compound  space group  system  theory  volume per atom [A^3/atom]  lab value
Ir1 Os1 P1 Si1 Th1  P4/nmm, #129  -  DFT-r2SCAN  17.2  -
Ba1 Cu2 La1 O6 Sr1  I4mm, #107  nonmagnetic calculation  DFT-r2SCAN  13.9  -
lucabindiite (KAs4O6Cl)  -  -  optB86b-vdW  17.7  volume 17.68 Å³/atom (diffraction)
Al5 Cu1 Sr3  P-62m, #189  -  DFT-r2SCAN  26.7  -
HeTi8C4  R-3m  -  DFT-r2SCAN  12.6  -
B4 Rh5 Sr2  Fmmm, #69  -  DFT-r2SCAN  14.3  volume 14.64 Å³/atom (diffraction)
Cu2 O2 Zn1  I4/mmm, #139  -  DFT-r2SCAN  17.7  -
Ir1 Sb1 Sc1  Pnma, #62  -  DFT-r2SCAN  19.4  -